Formula  Symmetry  System  Functional  Result  measured
TaNbC  P3m1  using the TaNbN cell parameters  r2SCAN meta-GGA  density of electronic states g(E) within roughly 0.2 eV on either side of the Fermi level 0.246 states/eV per atom; mean Fermi speed 4.120 10⁵ m/s  -
rock-salt SnTe  Fm-3m  -  rSCAN  average volume per atom 32 Å3/atom  volume = 31.55 Å³/atom (diffraction)
TiNbTaAl5  P4/mmm  -  PET-MAD-S 1.6 (machine-learned potential)  average volume per atom 16 Å3/atom  -
Mg3PbSe4  Pm-3m  -  WC  calculated band gap E_g 0.0 eV  -